* As₂S₃ (space group No. 12): PET-OMat-S+D3(BJ) (machine-learned potential) (remark: without LO-TO splitting) highest zone-center phonon 355 cm-1
* LiCuBr2, sheet, +0.5% uniaxial strain in its plane, at right angles to a shortest lattice vector: DFT (PBE) (remark: doubtful: the reference from which the result counts may be unsound) ionization potential 5.47 eV
* Sr3LaTaAl3O12 (space group Amm2): vdW-DF-C09 density of states within about 0.4 eV of the Fermi level 0.250 states/eV per atom
* Ag₂Cu₃NiSn₂ (space group No. 160), P = 1.5 GPa: r2SCAN meta-GGA volume 15.3 Å³/atom
* rutile TiO₂, +1.2% isotropic strain within the (110) plane: DFT (PBE) strain normal to the (110) plane -0.419 %
* hexagonal-diamond Ge, uniaxially strained by +0.8% along [11-20]: GFN1-xTB (tight binding) energy relative to the unstrained cell 0.326 meV/atom, uniaxial stress, positive in tension 0.632 GPa
* Zr2S3Se, sheet, +1.6% biaxial strain in its plane: PET-OMat-S+D3(BJ) (machine-learned potential) energy relative to the unstrained cell 5.940 meV/atom, mean in-plane stress, positive in tension 1.593 N/m
* ordered In₀.₇₅Ga₀.₂₅Se₀.₇₅S₀.₂₅ (space group No. 156), +1.5% isotropic strain within the (0001) plane: PBE+D3(BJ) lowest optical phonon at the zone centre (negative if imaginary) 20.48 cm⁻¹
* AlSb (space group No. 63): DFT (PBE) volume 23.7 Å³/atom [experiment: AlSb (F-43m): volume = 28.86 Å³/atom (diffraction)]
* Zr₃Ge₃N₈ (space group No. 174): DFT-LDA electron effective mass 0.34 m_e
* ZrTe₂, two-dimensional structure, isotropic in-plane strain of +0.75%: PET-OMAD-S (machine-learned potential) lowest optical phonon at the zone centre (negative if imaginary) 101.1 cm⁻¹
* ordered Sn₀.₂₅Si₀.₇₅ (space group No. 51): WC density of states within about 0.2 eV of the Fermi level 0.154 states/eV per atom
* HfNbSi₂O₈ (space group No. 3), uniaxially strained by -3.6% along [100], zero transverse strain: DFT (PBE) (remark: doubtful: the average over energy may be far from the value at the Fermi level itself, and can even change the other way) density of states within about 0.4 eV of the Fermi level 0.305 states/eV per atom
* Ti4WC5 (space group R-3m), +1% uniaxial strain along [0001]: GFN1-xTB (tight binding) energy relative to the unstrained cell 1.039 meV/atom, uniaxial stress, positive in tension 3.339 GPa
* SnSSe, two-dimensional structure, isotropic in-plane strain of +1%: HSE06@PBE (remark: doubtful) electron affinity 5.17 eV
* BaSi₆N₈ (space group No. 44), (100) in-plane biaxial strain of +1%, no out-of-plane cell relaxation: HSE06@PBE computed band gap 4.55 eV
* RuCu₄Al₇ (space group No. 47): DFT (PBE) density of states within about 0.4 eV of the Fermi level 0.377 states/eV per atom
* Mn₃Co₃Sn₂ (space group No. 38), (001) in-plane biaxial strain of -3%, no out-of-plane cell relaxation: r2SCAN meta-GGA (remark: doubtful) energy relative to the unstrained cell 20.15 meV/atom, mean in-plane stress, positive in tension -7.617 GPa
* 21R-SiC: GFN1-xTB (tight binding) volume 11.3 Å³/atom [experiment: SiC (P3m1): volume = 10.35 Å³/atom (diffraction)]
* Zr4TiO10 (space group R-3m): rigid-ion Morse (force field) bulk modulus 285 GPa
* BAs (space group No. 194): GFN1-xTB (tight binding) volume 17.1 Å³/atom [experiment: BAs (F-43m): volume = 13.63 Å³/atom (diffraction)]
* HfWO₅ (space group No. 31): DFT (PBEsol) (remark: doubtful) hole mass (harmonic mean over directions) 1.443 m_e
* MgZn₂O₃ (space group No. 119), (100) in-plane biaxial strain of +1%, no out-of-plane cell relaxation: DFT (PBEsol) (remark: without LO-TO splitting) highest zone-center phonon 566 cm-1
* ordered TlGaSe₀.₅Te₁.₅ (space group No. 65): DFT (PBE) (remark: doubtful) electron effective mass 0.16 m_e
* Sr2NbZrO6 (space group P4/mmm), at 10 GPa: DFT (PBE) density of states within about 0.2 eV of the Fermi level 0.198 states/eV per atom
* AlBPSb (space group No. 160), cell parameters taken from GaBPSb: PET-OMAD-S (machine-learned potential) lowest optical phonon at the zone centre (negative if imaginary) 95.34 cm⁻¹
* ScAlO3 (space group R3), R3 order with 50% unlike pairs: SevenNet-0 (machine-learned potential) transverse speed of sound in a polycrystal 4.823 km/s, elastic Debye temperature 737.2 K [experiment: ScAlO3 (perovskite, Pnma): transverse speed of sound = 5.72 km/s (isotropic aggregate value)]
* TiV2NbO8 (space group Pmmm): r2SCAN meta-GGA magnetic moment 0.24 μB/atom
* Li2PdBr4 (space group P4/mmm): DFT (PBE) volume 27.2 Å³/atom
* PbGe₃ (space group No. 156): DFT (PBEsol) density of states within about 0.2 eV of the Fermi level 0.204 states/eV per atom, mean Fermi velocity 4.233 10⁵ m/s
* GeBiInTe₄ (space group No. 119): DFT (PBEsol) (remark: doubtful) density of states within about 0.2 eV of the Fermi level 0.302 states/eV per atom
* tetragonal BaTiO₃, uniaxially strained by +1.6% along [001]: rigid-ion Morse (force field) (remark: doubtful) volume 12.9 Å³/atom [experiment: unstrained BaTiO3 (P4mm): volume = 12.86 Å³/atom (diffraction)]